Simulation summary

We ran HSE06 on In5AlP5Sb in Pmm2 ([100] axis strained uniaxially by -2%) and found that its computed band gap is 0.82 eV.
When CrRu2ZnN in P4/mmm is calculated with LDA, the computed band gap is 0.00 eV.
When Au2SiSe3 in Cmc21 is calculated with HSE06 (remark: doubtful: it relaxed to a cell whose proportions differ from the given one's by over 8%), the computed band gap is 2.57 eV.
We ran PBEsol on CoNi6Sb in P4/mmm and found that its computed band gap is 0.00 eV.
In experiments on AlAs (F-43m), the band gap is 2.16 eV. We ran optB88-vdW on NiAs-type AlAs in P63/mmc and found that its computed band gap is 0.00 eV.
When RbHg2ScTe4 in I222 is calculated with HSE06, the computed band gap is 2.06 eV.
We ran HSE06 on Li2Ta2SeTe3 in P3m1 (under 4 GPa) and found that its computed band gap is 0.93 eV.
When ZnAl2SnN4 in Pm is calculated with HISS, the computed band gap is 3.11 eV.
We ran GW (G0W0 from r2SCAN) on Li8TeSe3O16 in P2 and found that its computed band gap is 5.26 eV.
We ran HSE06+D3(BJ) on Ti2S2TeSe in Pmc21 (with the lattice vectors of Sn2S2TeSe) and found that its computed band gap is 0.56 eV.
Measurements on Ca3Ti2O7 (Cmc21) find a band gap of 3.94 eV (single crystal, 300 K, optical absorption). We ran r2SCAN+rVV10 on Ca3Ti2O7 in I4/mmm and found that its computed band gap is 2.32 eV.
When C8H16N2O8S2 in P-1 is calculated with HISS, the computed band gap is 5.43 eV.